DFT results

- SrGeOSe2 (P212121), Ca substituting for Sr, 1 in 8: HSE06 computed widest gap near the Fermi level 3.483 eV, computed gap between filled and empty levels 3.483 eV [experiment: undoped SrGeOSe2 (P212121): band gap = 3.16 eV (UV-vis diffuse reflectance)]
- ordered GeS0.125Se0.75Te0.125 (No. 1), Bi-on-Ge substitution (site 4 of 8), site fraction 1/24: r2SCAN (remark: doubtful: it relaxed to a cell whose proportions differ from the given one's by over 8%) computed widest gap near the Fermi level 0.317 eV, computed gap between filled and empty levels 0.000 eV
- Al4NP2As (Pmm2), neutral P vacancy (site 2 of 2), 32-atom cell: HSE06 computed widest gap near the Fermi level 0.538 eV, computed gap between filled and empty levels 0.538 eV, net spin moment of the cell 1 μB, largest spin moment on one atom 0.032 μB
- SrLuCuSe3 (No. 63): HSE06 computed widest gap near the Fermi level 1.987 eV, computed gap between filled and empty levels 1.987 eV